DFT results

| formula | space group | system | experiment | theory | result |
|---|---|---|---|---|---|
| Pb₂HgS₃ | Cmcm, orthorhombic | - | - | PET-MAD-S 1.6 (machine-learned potential) | E_form -0.49 eV/atom |
| ZrIr₂SSe₅ | Cm, monoclinic | under 4.5 GPa | - | r²SCAN+rVV10 | calculated Eg 0.00 eV |
| InTe | Pnnm, orthorhombic | - | InTe (I4/mcm): bulk modulus = 28.7 GPa (high-pressure diffraction) | DFT (PBEsol) | K0 49 GPa |
| Cs3LaIn2S6 | Cm | - | - | DFT (r2SCAN) | volume 28.9 Å³/atom |